HISS gives Cd<sub>4</sub>Zn<sub>3</sub>S<sub>5</sub>Te<sub>2</sub> [R3m] ((0001) biaxial strain, ε = -0.5%) a volume of 24.9 A^3/atom.

r2SCAN meta-GGA predicts that Ca<sub>3</sub>GaN [Pm-3m] has a volume of 22.8 A^3/atom.

r2SCAN+rVV10 gives silicon monotelluride (SiTe) [P6<sub>3</sub>/mmc] a volume of 24.6 A^3/atom.

HSEsol gives Mo3Ru2Ni [P-6m2] a volume of 13.6 A^3/atom.

r2SCAN+D3(BJ) gives Mg<sub>2</sub>CdZnSe<sub>3</sub>S [Cm] a volume of 24.6 A^3/atom.

HSE06 hybrid DFT gives MgPb<sub>2</sub>S<sub>3</sub> [Immm] a volume of 23.7 A^3/atom.

PET-OMat-S (machine-learned potential) gives Hf<sub>3</sub>Sc<sub>3</sub>Ru<sub>4</sub>Ga<sub>2</sub> [I4/mmm] a volume of 17.5 A^3/atom.

r2SCAN meta-GGA predicts that BaIn2 [Fd-3m] has a volume of 31.2 A^3/atom.

r2SCAN meta-GGA predicts that WTiSiGe [Pmm2] has a volume of 15.2 A^3/atom.

DFT (PBEsol) predicts that BaNiGa [P-6m2] has a volume of 24.1 A^3/atom.

HSE06 hybrid DFT gives Y<sub>4</sub>Ru<sub>3</sub>Pd [P4/mmm] a volume of 19.8 A^3/atom.

mBEEF predicts that NiCo2Pt [P4/mmm] has a volume of 12.0 A^3/atom.

PET-MAD-S 1.6 (machine-learned potential) predicts that MgPbSSe [P4/mmm] has a volume of 24.4 A^3/atom.

DFT (PBEsol) gives KInSe [Cmcm] a volume of 30.8 A^3/atom.

DFT-LDA gives BaAu2 [P6/mmm] a volume of 26.6 A^3/atom. Experimentally, it has a volume of 27.44 Å³/atom (diffraction).

rVV10 predicts that PbFBr [P2<sub>1</sub>/m] has a volume of 27.2 A^3/atom. When PbFBr (P4/nmm) is measured, the volume is 22.10 Å³/atom (diffraction).